Calculated properties

- USn [R-3m], [0001] axis strained uniaxially by +0.8%: hybrid DFT (HSE06) (remark: doubtful: it relaxed to a cell whose proportions differ from the given one's by over 8%) net moment 1.08 μB per atom
- Pt4In3Ga [I4/mmm]: DFT (r2SCAN) volume 17.0 Å³ per atom
- Zr2Ti2BiSb [I4mm]: r2SCAN-L volume 21.2 Å³ per atom
- Sc5C [R-3m]: TM density of states within about 0.2 eV of the Fermi level 1.447 states/eV per atom
- BeO [P4_2/mnm], +2% (100) biaxial strain: SCAN volume 7.3 Å³ per atom [expt.: unstrained BeO (P42/mnm): volume = 6.97 Å³/atom (diffraction)]
- Ba3Fe2O5 [Immm]: DFT (r2SCAN) density of states within about 0.2 eV of the Fermi level 0.183 states/eV per atom, spin polarisation near the Fermi level -21.21 %, largest spin moment on one atom 3.485 μB
- CuAgSbO3 [Pc]: r2SCAN50+SOC calculated smallest direct gap 5.710 eV
- TiSn3S7Se [R3m], -2% uniaxial strain along [0001]: PET-MAD-S 1.6 (machine-learned potential) volume 23.0 Å³ per atom